ordered PtS$_{1.6}$Se$_{0.4}$ [P-3m1] by HSE06+D3 => volume 19.1 A^3/atom
HfSn$_{2}$TiS$_{8}$ [C2/m] by r2SCAN meta-GGA => volume 22.7 A^3/atom
SrZnSn [P-6m2] by HSE03 => volume 29.1 A^3/atom
Zn$_{3}$PbCd$_{6}$S$_{2}$Te$_{8}$ [P1] by r2SCAN meta-GGA => volume 31.8 A^3/atom
TaW$_{3}$Cu$_{2}$ [Cmmm], [010] axis strained uniaxially by -3% by DFT (PBEsol) => volume 14.6 A^3/atom
CuAu-I-type PtMn by DFT (PBEsol) => volume 13.9 A^3/atom; vs lab value: volume 14.66 Å³/atom (diffraction)
AgAlPbTe$_{4}$ [I-4] by r2SCAN meta-GGA => volume 34.9 A^3/atom
Hf$_{5}$TiC$_{2}$N$_{4}$ [C2/m], (001) plane strained biaxially by +0.5% by r2SCAN meta-GGA => volume 11.6 A^3/atom
InAlTe2 [Cm], +3% uniaxial strain along [100] by GAM (remark: doubtful: it relaxed to a cell whose proportions differ from the given one's by over 8%) => volume 39.4 A^3/atom
MnPd$_{11}$ [Immm], (001) plane strained biaxially by +0.8% by PET-OMat-S (machine-learned potential) (remark: not the ground state) => volume 15.3 A^3/atom
Al$_{7}$Sb$_{5}$As$_{2}$ [R3m], (0001) plane strained biaxially by -2% by r2SCAN meta-GGA => volume 26.8 A^3/atom
SrRh2Si2 [I4/mmm] by PET-OMat-S (machine-learned potential) => volume 18.2 A^3/atom